At the HSE06 level, the (010) surface of Cd3Zn2S3Te2 in Cm (6.3 Å film) shows an electron affinity χ of 3.5 eV.

According to vdW-DF2, the neutral antimony self-interstitial (Sb_i) in Sr2Pd4P3Sb in P-4m2, #115 (30-atom cell, μ_i = μ_i(pure element)) (remark: doubtful: it includes the strain energy of another functional's geometry) has a ΔE_f of 3.4 eV.

At the HISS level, a neutral ruthenium monovacancy (VRu) in CaRuFeSi2 in I-4m2, #119 (simulation box of 25 atoms) shows a spin polarization near E_F of 18.81 %, a total magnetic moment per cell of 13.05 Bohr magnetons and a maximum site-projected spin moment of 2.859 Bohr magnetons.

According to HSE06, a neutral phosphorus-on-arsenic antisite defect (PAs) (next to 4 In) in In7AlP4As4 in Cmm2, #35 (simulation box of 32 atoms) has a theoretical maximum gap around the Fermi energy of 1.139 eV and a theoretical energy separation between the highest filled and lowest empty states of 1.139 eV.

At the PET-OMat-S (machine-learned potential) level, the (1 1 0) face of FeCo3Ga2 in P4/mmm, #123 (thickness t = 6.0 Å) shows a surface energy per unit area of 1.7 J/m^2.

At the PBEsol level, the (11-20) face of Mg2CoSn in P63/mmc, #194 (thickness t = 8.8 Å) shows a WF of 4.2 eV.

When Ba2ZrO4 (I4/mmm) is measured, a = 4.205, c = 13.587 Å (diffraction). At the HSE06 level, Ruddlesden-Popper Ba2ZrO4 in I4/mmm, #139 shows a lattice parameter a of 4.187 Å, a c-axis length of 13.42 Å, a ρ of 6.069 g/cc, an average nearest-neighbor distance ⟨d_NN⟩ of 2.249 Å and a mean interatomic distance between zirconium and its 6 nearest neighbouring atoms of 2.099 Å.

According to r²SCAN, a neutral aluminum-on-arsenic antisite defect (AlAs) (next to 3 Al and 1 In) in InAlPAs in R3m, #160 (simulation box of 32 atoms) has a mean radial displacement of the defect's first coordination shell (positive outward) of 0.067 Å and a maximum host-atom displacement of 0.104 Å.